DFT results

| compound | symmetry | case | functional | remark | result | experimental value |
|---|---|---|---|---|---|---|
| monoclinic PbPtI6 | #15 | - | DFT-HSE06 | - | calculated smallest direct gap 1.09 eV | - |
| orthorhombic NbO2I | #40 | - | r2SCAN+rVV10 | - | magnetization M 0.0 Bohr magnetons per atom | - |
| monoclinic MoO3·H2O | #9 | - | r2SCAN+D4 | - | mean atomic volume 10 Å³/atom | - |
| tetragonal CrIr | #123 | - | DFT-r2SCAN | - | magnetization M 0.0 Bohr magnetons per atom | - |
| Rb3Lu2(AsO4)3 | Ia-3d | - | DFT-r2SCAN | - | formation energy per atom -2.2 eV atom⁻¹ | - |
| orthorhombic LiTl2VO4 | #36 | - | r2SCAN+rVV10 | - | density 6.88 g/cm3; signed distance to the hull of all other phases (positive above) 40 meV atom⁻¹; E_coh per atom 4.78 eV atom⁻¹ | - |
| rhombohedral Rb2Th2P3F | #166 | - | DFT-r2SCAN | - | mean atomic volume 28 Å³/atom | - |
| SrGa7P | I4mm | wavelength: 532, thickness: 10 | PBEsol, for the best-conducting or the mean polarisation | - | lowest plasmon energy for the most conductive or the average polarisation 13.57 eV | - |
| Cs3Pb2F7 | C2/c | - | DFT-r2SCAN | without LO-TO splitting | maximum zone-center phonon frequency (no LO-TO splitting) 408 cm-1 | - |
| orthorhombic sodium bismuth titanate | #25 | - | DFT-r2SCAN | - | mean atomic volume 12 Å³/atom | - |
| trigonal Cs2Ag3BH4 | #156 | - | r2SCAN+rVV10 | - | magnetization M 0.0 Bohr magnetons per atom | - |
| rhombohedral ordered Mg0.5Zn0.5O | #166 | - | DFT-HSE06 | - | calculated smallest direct gap 4.83 eV; density 5.31 g/cm3; signed distance to the hull of all other phases (positive above) 64 meV atom⁻¹ | Mg0.5Zn0.5O (alloy, P63mc): band gap 4.5 eV (film) |